crystal & symmetry & system & functional & remark & result & expt. \\
\hline
tetragonal tungsten trioxide & P4/nmm & - & rSCAN & doubtful: it includes the strain energy of another functional's geometry & total energy with respect to the P1 structure -46.05 meV atom⁻¹ & - \\
hexagonal Cs₃Cr₂F₉ & P6₃/mmc & - & PBE+U & - & magnetization M 0.00 Bohr magnetons per atom & - \\
trigonal Ga₄TeSe₂S & P3m1 & -4.5% biaxial strain parallel to (0001) & PBE+D3(BJ) & - & lowest ω_opt(Γ) (< 0 if imaginary) 19.82 cm⁻¹ & - \\
rhombohedral PtNiTe₂ & R3m & -0.5% biaxial strain parallel to (0001) & PBE+D3(BJ) & - & a 3.859 Å; lattice constant c 19.09 Å; density 10.30 g/cm^3; avg. NN distance rNN 2.534 Å; shortest center-to-vertex distance in the Te coordination polyhedron 2.471 Å; longest Te–X distance (X = first-shell neighbor) 2.606 Å & - \\
orthorhombic BST50 & Pmm2 & -0.5% biaxial strain parallel to (100) & PBEsol & doubtful: the cells may differ in a second way, such as a distortion that only some of them made, so their differences needn't come from the stated change & strain energy -0.039 meV atom⁻¹; half-trace of the in-plane stress tensor (compression negative) -0.573 GPa & - \\
orthorhombic KCu₂TaSe₄ & Ama2 & +1% biaxial strain parallel to (010) & PBEsol & - & cell volume per atom 25.1 A^3/atom & unstrained KCu2TaSe4 (Ama2): volume 25.52 Å³/atom (diffraction) \\
orthorhombic SnGe₂SiO₈ & Pmmm & - & PBE & - & conduction-band effective mass 0.23 m0 & - \\
trigonal ordered Ge₀.₆₂₅Si₀.₃₇₅ & P3m1 & -0.8% [11̄00] uniaxial strain & PBE0 & doubtful: the step to a band edge, which was taken from another method's bands, may not hold here & calculated smallest direct gap 1.713 eV & - \\
Ge2SeTe & P4/mmm & at 1.5 GPa & PET-OMat-S (machine-learned potential) & - & elastic stiffness c44 16.17 GPa; Poisson's ratio from the Hill-averaged bulk and shear moduli 0.257; isotropic aggregate VP 4.022 km s⁻¹; polycrystalline transverse sound velocity 2.299 km s⁻¹; Debye characteristic temperature from elastic data 262.4 K & - \\
tungsten disulfide & - & nanosheet, in-plane εxx = εyy = -2% & PBE & - & work function Φ 5.48 eV & - \\
GaAlO3 & Cm & -3% biaxial strain in the (010) plane & GLLB-SC & doubtful & mh* (harmonic average over directions) 1.206 m0 & - \\
orthorhombic ordered InP₀.₂₅Sb₀.₇₅ & Pmm2 & - & PET-OMAD-S (machine-learned potential) & - & formation energy per atom -0.08 eV atom⁻¹ & - \\